With LAK, we obtain for ordered Sc4.5Al4.5SN8 in P3, trigonal (close pair) (remark: doubtful: it includes the strain energy of another functional's geometry) a pair binding energy (negative = bound) of -1.589 eV. With PBE+SOC, we obtain for a (001)-oriented slab of tantalum disilicide (about 8 Å thick, with Al for the outermost Si) an electron work function of 3.18 eV. Calculations on Cu in Fm-3m with PBE yield a V/N of 11.9 Å³ per atom. Measurements on it find a volume of 11.81 Å³/atom (diffraction). Calculations on the (001) surface of HfWO4 in P21/c (5.1 Å film) with LDA yield a calculated direct band gap of 1.002 eV. Calculations on a 2D slab of HSi3 with PBE yield a unit-cell edge length a of 3.872 angstrom and a separation of the outermost nuclei along the surface normal of 10.06 angstrom. Calculations on ordered CuGa0.5In0.5O2 in P-3m1, trigonal with PBEsol yield a calculated Eg of 0.46 eV. Calculations on K4ZnP2 in R-3m with LAK yield a calculated direct band gap of 1.440 eV. With PBE, we obtain for ordered Zr1.5Ti0.5N in Amm2, orthorhombic (remark: without LO-TO splitting) a top zone-centre optical mode of 540 cm-1.